formula; space group; case; functional; remark; result; lab value
PSF3; Pmn21; at 8 GPa; rev-vdW-DF2; -; cell volume per atom 13.5 A^3/atom; -
GdZnGa; P63/mmc; -; GGA-PBEsol; -; "unit-cell parameter a 4.379 Å; c-axis length 7.170 Å; calculated density 8.155 g cm⁻³; mean distance to the closest neighbouring atom 2.718 Å"; -
Na3Ba3Sb2Bi; #189; -; GGA-PBEsol; -; K0 28 GPa; -
silver tin lead arsenide (Ag2Sn3PbAs6); #1; -; MACE-MPA-0 (machine-learned potential); -; E_form 0.02 eV per atom; -
Nb4Ru5Al intermetallic; #123; -; GGA-PBEsol; -; E_form -0.32 eV per atom; -
Bi2GeN; #194; -; LDA; -; density of electronic states g(E) within roughly 0.2 eV on either side of the Fermi level 0.409 states/eV per atom; -
MgIn intermetallic; #12; -; LDA; doubtful; mean Fermi speed 10.88 10⁵ m/s; -
Ba3Sr5Mg intermetallic; #44; under biaxial strain of -0.75% in the (010) plane; r²SCAN; -; "unit-cell parameter a 5.021 Å; unit cell dimension b 13.90 Å; c-axis length 13.76 Å; calculated density 3.025 g cm⁻³; mean distance to the closest neighbouring atom 3.991 Å; shortest Mg nearest-neighbour distance 3.902 Å"; -
SnSi4C; P3m1; -; rev-vdW-DF2; -; E_form 0.28 eV per atom; -
Tl2HfBr5I; #107; -; SCAN; -; computed bandgap 2.86 eV; -
NaIn3Sb2Te2; P-4m2; -; GGA-PBEsol; without LO-TO splitting; top zone-centre optical mode 185 1/cm; -
WIrNi2 intermetallic; #139; -; PET-OMat-S (machine-learned potential); -; K0 265 GPa; -
francium titanium hydride (Fr2TiH6); #164; cell parameters taken from Fr2HfH6; HSE06; -; "elastic tensor component C33 10.15 GPa; elastic tensor component C44 4.24 GPa; VRH Poisson's ratio 0.250; longitudinal sound velocity vl (polycrystalline) 1.831 km/s; polycrystalline transverse sound velocity 1.057 km/s; Debye temperature derived from elastic moduli 126.0 K"; -
TaNbS4; P1; -; vdW-DF-cx; doubtful: it includes the strain energy of another functional's geometry; E_form -1.39 eV per atom; -
strontium palladium zinc arsenide (SrPdZnAs2); #119; -; GGA-PBEsol; -; cell volume per atom 20.0 A^3/atom; -
ordered Hf0.5Zr0.5SnO4; #89; -; PET-OMat-S (machine-learned potential); -; cell volume per atom 11.5 A^3/atom; -
lead magnesium sulfide (Pb4MgS5); #79; -; GGA-PBEsol; -; "orientationally averaged effective hole mass (harmonic average) 0.273 m_0; Hill shear modulus 29.24 GPa; Young's modulus (Voigt–Reuss–Hill average) 74.71 GPa; elastic tensor component C11 123.9 GPa; elastic tensor component C12 32.97 GPa"; -
HfFe5 intermetallic; #216; under biaxial strain of -2% in the (001) plane; HSE06; -; computed bandgap 0.00 eV; -
RuCu3Ga5; I-4m2; at 20 GPa; r²SCAN; -; "spectral reflectance at 589 nm 59.20 %; n at 589 nm 3.172; optical constant k at λ = 589 nm 3.700; n at 193 nm 1.173; optical constant k at λ = 193 nm 2.110"; -
iron indium nitride (Fe7InN2); #225; under biaxial strain of -0.75% in the (001) plane; PBEsol+SOC; -; "density of electronic states g(E) within roughly 0.2 eV on either side of the Fermi level 1.200 states/eV per atom; maximum local spin moment 2.960 μB; largest absolute orbital contribution to an atom's magnetic moment 0.087 μB"; -
Fe2Pt; C2/m; -; GGA-PBEsol; -; computed bandgap 0.00 eV; -
CuAs2O4; #135; -; r²SCAN+D3(BJ); -; cell volume per atom 14.4 A^3/atom; volume 14.69 Å³/atom (diffraction)
ordered In0.5Ga0.5S0.75Te0.25; #6; -; GGA-PBEsol; -; cell volume per atom 23.4 A^3/atom; -
Ni2Cu3; Immm; -; rev-vdW-DF2; -; magnetization M 0.06 μ_B/atom; -